DFT results

* TiNbCoSi₂ (space group No. 119), under 2.5 GPa pressure: SevenNet-0 (machine-learned potential) average volume per atom 14.9 Å³/atom
* SiGe (space group No. 166), under biaxial strain of -0.75% in the (0001) plane: GFN1-xTB (tight binding) average volume per atom 22.8 Å³/atom
* Pt₃Cu₂ (space group No. 166), under 12 GPa pressure: PET-OMat-S (machine-learned potential) average volume per atom 13.5 Å³/atom
* Rb2Li2OBr2 (space group I4/mmm): HSE06 average volume per atom 24.6 Å³/atom
* Cu₁₀SnGe (space group No. 12), under 1.5 GPa pressure: r²SCAN average volume per atom 12.5 Å³/atom
* CoNiVSi₃ (space group No. 24): r²SCAN average volume per atom 13.0 Å³/atom
* α-hafnium metal, under biaxial strain of +1% in the (10-10) plane: optB88-vdW average volume per atom 22.4 Å³/atom [measured: unstrained Hf (P63/mmc): volume = 22.35 Å³/atom (diffraction)]
* BaCu₂Al (space group No. 166): GGA-PBEsol average volume per atom 22.2 Å³/atom